Simulation summary

* BiLi3BrCl5 in P1: PBEsol average volume per atom 23 Å3/atom
* AlPt4Li3 in P-6m2: r2SCAN average volume per atom 14 Å3/atom
* SrSbS2Cl in Pnma: r2SCAN average volume per atom 27 Å3/atom
* CuAgBaS2 in P3m1: r2SCAN average volume per atom 22 Å3/atom
* rock-salt LuSe in Fm-3m: r2SCAN average volume per atom 22 Å3/atom; vs experimental value: volume = 21.67 Å³/atom (diffraction)
* CoTa4P in P4/mcc: r2SCAN average volume per atom 15 Å3/atom
* PdIr2OsCe2 in C2/m: PBE average volume per atom 19 Å3/atom
* Tl2S in P63/mmc: HSE06+D3 average volume per atom 29 Å3/atom; vs experimental value: Tl2S (R3): volume = 28.71 Å³/atom (diffraction)